DFT results

Experiment gives BiOF (P4/nmm) a volume of 14.66 Å³/atom (diffraction). At the r2SCAN+rVV10 level, BiOF (space group Pnma) shows a mean atomic volume of 14.2 Å3/atom.